Computed values

1. Cr3Si-type Mo3Sn, +1.6% equibiaxial strain in (110): DFT-r2SCAN wavenumber of the lowest-lying optical phonon at the Brillouin zone centre (negative if imaginary) 96.89 cm-1
2. Mg2Al2S3Te2 (P-3m1, trigonal), external pressure of 3 GPa: DD-RSH-CAM+SOC calculated minimum direct energy gap 4.009 eV
3. vanadium monoxide (P4/nmm, tetragonal), applied [100]–[001] shear of +1.5%: DFT-HSE06 (remark: without LO-TO splitting) top zone-centre optical mode 556 cm-1
4. Hf3Ru2Au (P4/mmm): DFT-HSE06 calculated energy band gap 0.00 eV
5. BaSrCa2Bi2O (I4mm, tetragonal): MACE-MPA-0 (machine-learned potential) (remark: without LO-TO splitting) top zone-centre optical mode 279 cm-1
6. NbVN (P4/nmm): DFT-r2SCAN density of states within about 0.2 eV of the Fermi energy 0.479 states/eV per atom, intraband plasma frequency ωp (isotropic average) 5.375 eV, free-carrier plasma energy in the ab plane 6.187 eV, intraband plasma frequency ωp (E ∥ c) 3.181 eV, orientationally averaged ρλ figure of merit 9.486 10⁻¹⁶ Ω m², in-plane ρ0 × λ (⊥ c) 7.301 10⁻¹⁶ Ω m²
7. HfO2 (Pca21), -1% uniaxial strain along [010]: DFT-r2SCAN calculated minimum direct energy gap 5.133 eV [observed: unstrained HfO2 (monoclinic, P21/c): smallest direct gap = 5.61 eV (powder, 300 K, diffuse reflectance)]
8. TiAgGa2 (P4/mmm, tetragonal): DFT-PBEsol density of states within about 0.2 eV of the Fermi energy 0.437 states/eV per atom, average Fermi velocity 4.880 10⁵ m/s, G_Hill 56.21 GPa, E_VRH 146.0 GPa, elastic modulus C11 179.7 GPa, elastic modulus C12 87.84 GPa
9. Ag2SiTe3 (P2_1/c, monoclinic): DFT-r2SCAN θD^el 161.0 K
10. GaAl3As2Sb2 (Cm): PET-OMAD-S (machine-learned potential) K0 56 GPa
11. CdHg2Zn2Te5 (R3m, rhombohedral): PET-OMat-S (machine-learned potential) (remark: without LO-TO splitting) top zone-centre optical mode 175 cm-1
12. LaCaNi4In2 (P-6m2): DFT (LDA) ΔHf -0.32 eV/atom
13. Cu2CrScO4 (P2/m, monoclinic), at the lattice parameters of Cu2CrGaO4: PBEsol+DMFT max. long-lived d moment (PM state) 2.906 μB, largest instantaneous d-electron local moment 3.053 μB
14. Sn3PbSi2 (Imm2, orthorhombic): DFT (LDA) θD^el 254.0 K
15. In3Ge (I4/mmm, tetragonal): DFT-r2SCAN c-axis resistivity–mean free path product 6.501 10⁻¹⁶ Ω m²
16. Ga2AlSb3 (C222): DFT-PBEsol volume 28.8 A^3/atom